When AuTlI<sub>4</sub> (C2/m) is calculated with PBE0, the computed smallest direct gap is 1.829 eV.
We ran vdW-DF2 on Zr4Pd4In2BiSb (I-4) (+1% biaxial strain in the (001) plane) and found that its computed smallest direct gap is 0.430 eV.
We ran DFT-LDA on La<sub>2</sub>ScInO<sub>6</sub> (P2<sub>1</sub>/c) and found that its computed smallest direct gap is 3.534 eV.
When TeO<sub>2</sub> (tellurium dioxide) (Ima2) (under +4.5% shear between [001] and [100]) is calculated with Hartree-Fock, the computed smallest direct gap is 10.87 eV. Measurements on unstrained TeO2 (alpha-TeO2 (paratellurite), P41212) find a smallest direct gap of 3.79 eV (powder, diffuse reflectance spectroscopy).
When C<sub>2</sub>H<sub>12</sub>B<sub>2</sub>N<sub>2</sub> (P2<sub>1</sub>/c) (at a pressure of 4 GPa) is calculated with HSE06+D3, the computed smallest direct gap is 7.981 eV.
When RbBrCl<sub>2</sub> (R-3m) (+2% (0001) biaxial strain, out-of-plane dimension fixed) is calculated with RS-DDH, the computed smallest direct gap is 5.397 eV.
When cubic titanium disulfide (Fd-3m) is calculated with MN15, the computed smallest direct gap is 1.680 eV.
When ordered Sr<sub>0.5</sub>Ca<sub>0.5</sub>Zn<sub>2</sub>Al<sub>2</sub>N<sub>4</sub> (P1) is calculated with HSE06 hybrid DFT, the computed smallest direct gap is 3.238 eV.
When ScOF (Pmmn) is calculated with QSGW, the computed smallest direct gap is 8.912 eV.
When Ag<sub>2</sub>AlGaGeO<sub>6</sub> (C2) is calculated with DFT (PBEsol), the computed smallest direct gap is 1.294 eV.
We ran r2SCAN meta-GGA on CoSb2-type iridium pernitride and found that its computed smallest direct gap is 1.018 eV.
We ran HSE06 hybrid DFT on LiVTe<sub>2</sub> (P6<sub>3</sub>/mmc) and found that its computed smallest direct gap is 0.637 eV.
We ran HSE06 hybrid DFT on InAl<sub>6</sub>P<sub>7</sub> (R3m) (+2% [11-20] uniaxial strain, lateral dimensions fixed) and found that its computed smallest direct gap is 2.717 eV, its energy relative to the unstrained cell is 4.091 meV/atom and its uniaxial stress, positive in tension is 3.084 GPa.
We ran RS-DDH on GaSCl (P3m1) and found that its computed smallest direct gap is 4.492 eV.
We ran OFR2 on As2SnTeSe4 (P1) and found that its computed smallest direct gap is 1.086 eV.
When C<sub>2</sub>H<sub>18</sub>CdN<sub>2</sub>O<sub>12</sub>S<sub>2</sub> (P-1) (ε<sub>biax</sub> = -0.8% in the (001) plane) is calculated with DD-RSH-CAM, the computed smallest direct gap is 10.09 eV.